Simulation summary

monoclinic Y5SeS4 [C2/m, no. 12] by r²SCAN -> mean atomic volume 21.6 Å3/atom
hexagonal Ho2Co7B3 [P6/mmm, no. 191] by r²SCAN -> mean atomic volume 11.4 Å3/atom
hexagonal Y2CuAuSi2 [P-6m2, no. 187] by r²SCAN -> mean atomic volume 19.8 Å3/atom
rhombohedral La8Si3Te4S [R-3m, no. 166] by r²SCAN+rVV10 -> mean atomic volume 31.6 Å3/atom
orthorhombic LaAg10Al2 [Fmmm, no. 69] by r²SCAN -> mean atomic volume 18.6 Å3/atom
monoclinic MgAgZn3 [P2_1/m, no. 11] by r²SCAN -> mean atomic volume 16.3 Å3/atom
MgWB4 [Immm] by r²SCAN -> mean atomic volume 8.8 Å3/atom
rhombohedral Rb3GeF7 [R-3m, no. 166] by r²SCAN -> mean atomic volume 18.4 Å3/atom
tetragonal HfTi2Pt4Sb4 [I-42m, no. 121] by r²SCAN -> mean atomic volume 21.9 Å3/atom
Na2PrErTe4 [P2/m] by r²SCAN+rVV10 -> mean atomic volume 31.9 Å3/atom
orthorhombic GdRuGe [Pnma, no. 62] by r²SCAN -> mean atomic volume 18.9 Å3/atom
triclinic C26H36N2O12Zn3 [P-1, no. 2] by r²SCAN+rVV10 -> mean atomic volume 9.1 Å3/atom
orthorhombic RbZnSbTe3 [Cmcm, no. 63] by r²SCAN+rVV10 -> mean atomic volume 33.4 Å3/atom
monoclinic RbCuVCl6 [C2, no. 5] by r²SCAN+U+rVV10 -> mean atomic volume 27.2 Å3/atom
orthorhombic Ta3Nb13 [Amm2, no. 38] by r²SCAN -> mean atomic volume 18.0 Å3/atom
tetragonal V5WMo4 [P4/mmm, no. 123] by r²SCAN -> mean atomic volume 14.3 Å3/atom
cubic Hf4Sb3 [I-43d, no. 220] by r²SCAN -> mean atomic volume 22.3 Å3/atom
orthorhombic La2Ga3 [Cmce, no. 64] by r²SCAN -> mean atomic volume 24.5 Å3/atom
orthorhombic Ba2TmInSe5 [Cmc2_1, no. 36] by r²SCAN+rVV10 -> mean atomic volume 29.4 Å3/atom
tetragonal RbKH2Cl4 [I422, no. 97] by r²SCAN -> mean atomic volume 25.0 Å3/atom
triclinic PbHCl3 [P-1, no. 2] by r²SCAN+rVV10 -> mean atomic volume 25.9 Å3/atom
C10H10BCl2F4Mo [Pmmn] by r²SCAN+rVV10 -> mean atomic volume 10.3 Å3/atom
monoclinic K2U2ZrS6 [C2/m, no. 12] by r²SCAN+rVV10 -> mean atomic volume 27.3 Å3/atom
monoclinic C12H16CuN4O4 [P2_1/c, no. 14] by r²SCAN+rVV10 -> mean atomic volume 9.2 Å3/atom
Co3Pt12Cu [P4/mmm] by r²SCAN -> mean atomic volume 14.5 Å3/atom
orthorhombic Ba6Ga2Sn [Immm, no. 71] by r²SCAN -> mean atomic volume 44.0 Å3/atom
orthorhombic Cu4O(AsO4)2 by r²SCAN -> mean atomic volume 12.2 Å3/atom [experiment: volume 12.16 Å³/atom (diffraction)]
hexagonal Ba2CaZn6 [P6/mmm, no. 191] by r²SCAN -> mean atomic volume 26.3 Å3/atom
monoclinic KV3O7 [C2/m, no. 12] by r²SCAN+U -> mean atomic volume 13.0 Å3/atom
triclinic CsInSn2F8 [P-1, no. 2] by r²SCAN -> mean atomic volume 18.8 Å3/atom
tetragonal Nb7Mo [I4/mmm, no. 139] by r²SCAN -> mean atomic volume 17.7 Å3/atom
YHfZn17 [R3m] by r²SCAN -> mean atomic volume 15.0 Å3/atom